Simulation summary

- Sr5Si2N6 in C2/c, (11-1) surface: DFT-r2SCAN ionization potential 2.06 eV
- beta-arsenic(III) telluride, (0001) facet, against: water: band alignment in G0W0 (on r2SCAN's bands) ionisation energy by G0W0 5.23 eV, electron affinity by G0W0 4.82 eV, margin for making hydrogen at pH 7 by G0W0 -0.80 eV, margin for making oxygen at pH 7 by G0W0 -0.02 eV, limiting margin for splitting neutral water by G0W0 -0.80 eV
- ruthenium tetracarbonyl (RuC4O4) in Ibam, Li substitutional on Ru: r2SCAN+rVV10, against HSE06's band edges defect's acceptor level, above the valence-band top 1.69 eV, defect's deepest level, from the nearer band edge 1.42 eV
- Ga2GeSe in I-42d: derived from HSE06, and from the study of doping limits (r2SCAN+rVV10, against HSE06's band edges) span between the two doping limits 0.93 eV
- Ba3(BO3)As in P6_3/mmc: G₀W₀@r2SCAN calculated band gap by G0W0 2.96 eV
- Zr6GaC4 in P63/mmc: DFT-r2SCAN volume 15.7 Å³ per atom
- Cr2P5O16 in P2/c: DFT-r2SCAN energy of formation -2.31 eV per atom
- CaCd7O8 in P-6m2, (0001) facet: DFT-r2SCAN surface energy 0.65 J/m²
- WTeSe in C2/m, neutral W-site vacancy, tungsten chemical potential at its upper limit: r2SCAN+rVV10 defect formation energy 2.05 eV
- AgCuHgSnSe4 in I-4: HSE06+D3 calculated least direct gap 0.43 eV, calculated band gap with spin-orbit coupling 0.34 eV, density 6.61 g/cm³, energy above competing phases 18 meV/atom
- ZnAlON in P3m1: DFT-r2SCAN shear modulus 86 GPa, Young's modulus 222 GPa
- ScHf2Sb in Cmcm, (010) surface: DFT-PBEsol surface energy 0.97 J/m²
- ScMg3Zn4 in P4/mmm: DFT-r2SCAN density 4.50 g/cm³, energy above competing phases 39 meV/atom, cohesive energy 2.07 eV/atom, states at Fermi level 0.35 per eV per atom
- Sc4Ge3 in I-43d: DFT-r2SCAN volume 20.1 Å³ per atom
- DyNiGe2 in Cmcm: DFT-r2SCAN volume 17.4 Å³ per atom [expt.: DyNiGe2 (Immm): volume 18.22 Å³/atom (293 K, diffraction)]
- platinum monoxide (PtO) in P4_2/mmc, (101) facet: DFT-r2SCAN surface energy 1.15 J/m²